Simulation summary

According to r2SCAN meta-GGA, S_O in FeLa2LiO6 (R-3, no. 148) (x_S = 8.33%) (remark: not the ground state) has a calculated maximum gap around the Fermi energy of 0.586 eV and a calculated gap between the highest occupied and lowest unoccupied levels of 0.586 eV. According to DFT (PBEsol), a neutral S vacancy (next to 4 Sc) in Sc5CuS8 (F-43m) (28-atom cell) has a calculated maximum gap around the Fermi energy of 0.824 eV and a calculated gap between the highest occupied and lowest unoccupied levels of 0.000 eV. At the MS-B86bl level, Na3HoCl6 (P21/c) shows a largest local magnetic moment (spin contribution) of 3.890 Bohr magnetons. According to HISS+SOC, the (11-20) surface of ZrKTe2 (R3m, no. 160) (8.1 Å thick layer) (remark: doubtful) has a calculated band gap of 0.2 eV. At the HSE06 hybrid DFT level, SnPtSe (Pca21, no. 29) shows an average volume per atom of 21 Å³/atom. At the HSE06 hybrid DFT level, a neutral Si-on-Ag antisite (site 2 of 4) in CaAg4Al8Si (P4mm) (28-atom cell) shows a density of states within about 0.4 eV of the Fermi energy of 0.240 states/eV per atom. According to PET-OMat-S+D3(BJ) (machine-learned potential), a sheet of 2H-SnS2 (P-3m1) (3 layers) has an energy of cleavage of 0.3 J/m^2. At the r2SCAN meta-GGA level, a neutral Te-on-Cd antisite (site 2 of 6) in Cd6S2SeTe3 (P3m1) (36-atom cell) shows a calculated maximum gap around the Fermi energy of 0.631 eV and a calculated gap between the highest occupied and lowest unoccupied levels of 0.631 eV. At the DFT (PBEsol) level, Br_Se in a sheet of Bi2S2Se (on 1 of 7 sublattice sites) shows a WF of 4.8 eV. According to r2SCAN meta-GGA, In_Hg (site 5 of 5) in Zn2Hg5Se2Te5 (Cm, no. 8) (on 1 of 15 sublattice sites) (remark: doubtful: it includes the strain energy of another functional's geometry) has a substitution energy E_sub of -0.2 eV. At the DFT (PBEsol) level, the (100) surface of BaCuCoF6 (C2) (11.2 Å film) shows a surface energy γ of 0.4 J/m^2. According to PET-OMat-S (machine-learned potential), Pt_Sb in A7 antimony (on 1 of 32 sublattice sites) has a substitution energy E_sub of 0.0 eV. According to r2SCAN meta-GGA, the (110) surface of Ni2PtFe2Mn (P4mm, no. 99) (7.4 Å thick layer) (remark: not the ground state) has a density of states within about 0.2 eV of the Fermi energy of 0.737 states/eV per atom, a degree of spin polarisation around EF of -45.33 % and a largest local magnetic moment (spin contribution) of 4.190 Bohr magnetons. According to DFT (PBEsol), neutral Ca_Ag (next to 5 Ag, 3 Ca and 4 Zn) in Zn5Ag5Ca2 (Pmmm, no. 47) (vs. pure elements, 24 atoms/cell) has a formation enthalpy of 0.8 eV. At the r2SCAN meta-GGA level, Pt_Zn in zinc telluride (on 1 of 16 sublattice sites) (remark: doubtful) shows a substitution energy E_sub of 2.0 eV. At the DFT-LDA level, a neutral Sb vacancy in a sheet of SbAsO3 (30-atom cell, from the pure elements) (remark: doubtful: it includes the strain energy of another functional's geometry) shows a formation enthalpy of 4.4 eV. At the optPBE-vdW level, PdPt3Y2Ge4 (C222, no. 21) shows a density of states within about 0.4 eV of the Fermi energy of 0.485 states/eV per atom. According to r2SCAN meta-GGA, neutral Li_i in GaGe2Sb (I-42d, no. 122) (supercell size: 32 atoms) has a displacement d_max of the most displaced host atom of 0.089 Å. According to PBEsol+DMFT, the (010) surface of MnMgF4 (C2/c, no. 15) (10.8 Å thick layer) has a calculated band gap of 6.9 eV. According to r2SCAN meta-GGA, a neutral Sc vacancy in ScAu4Zn3 (P4/mmm) (32-atom cell, from the pure elements) has a formation enthalpy of 2.6 eV. According to DFT (PBEsol), a (001) film of Sc5Bi4Se (about 15 Å thick (on the ordered crystal's own axes), with In for the outermost Bi) has a density of states within about 0.2 eV of the Fermi energy of 0.646 states/eV per atom. At the DFT-LDA level, Hf_Ta in Mo2WTa2Si3 (C2/c, no. 15) (on 1 of 8 sublattice sites) shows a density of states within about 0.4 eV of the Fermi energy of 0.515 states/eV per atom. According to PET-OMat-S (machine-learned potential), CoNbC2 (P4/mmm, no. 123) has a Debye temperature ΘD from the average sound velocity of 672.0 K. At the DFT (PBEsol) level, Sc substituting for Ti (site 1 of 2) in NbTi2Si3C6 (P3m1) (1 in 6) shows a substitution energy E_sub of 0.4 eV. According to rev-vdW-DF2, Zr_Hf (next to 6 Se) in ordered HfS0.5Se1.5 (P3m1, no. 156) (on 1 of 8 sublattice sites) has a calculated maximum gap around the Fermi energy of 0.297 eV and a calculated gap between the highest occupied and lowest unoccupied levels of 0.297 eV. As measured, undoped HfS0.5Se1.5 (alloy, P-3m1) has a band gap of 1.35 eV (300 K, optical absorption edge). At the r2SCAN meta-GGA level, Al5ScAs5Se (P1, no. 1) shows an average volume per atom of 19 Å³/atom. According to HSE12s, the (110) surface of Al5CoIr4 (P4/mmm, no. 123) (6.3 Å thick layer) (remark: doubtful) has a WF of 4.9 eV. According to PET-MAD-S 1.6 (machine-learned potential), the (110) surface of AlZnAuSc (F-43m, no. 216) (9.1 Å thick layer) has a surface energy γ of 1.1 J/m^2. According to r2SCAN+D3(BJ)-ATM, Nb3W3Mo2 (Immm) has a density of states within about 0.2 eV of the Fermi energy of 0.458 states/eV per atom. At the r2SCAN meta-GGA level, Fe_Cu in CuAu-ordered copper indium sulfide (on 1 of 8 sublattice sites) shows a length of lattice vector a of 3.937 Å, a c of 5.503 Å, an avg. dopant–NN distance (4 neighbors) of 2.323 Å and a relative change in mean atomic volume of 0.510 %. According to HSE06 hybrid DFT, the (11-20) surface of Cu2NiBa (R3m, no. 160) (8.3 Å thick layer) has a density of states within about 0.2 eV of the Fermi energy of 0.371 states/eV per atom. According to SevenNet-l3i5 (machine-learned potential), the (11-20) surface of Mg2Cd3S3Te2 (R3m) (4.3 Å film) has a surface energy γ of 0.2 J/m^2.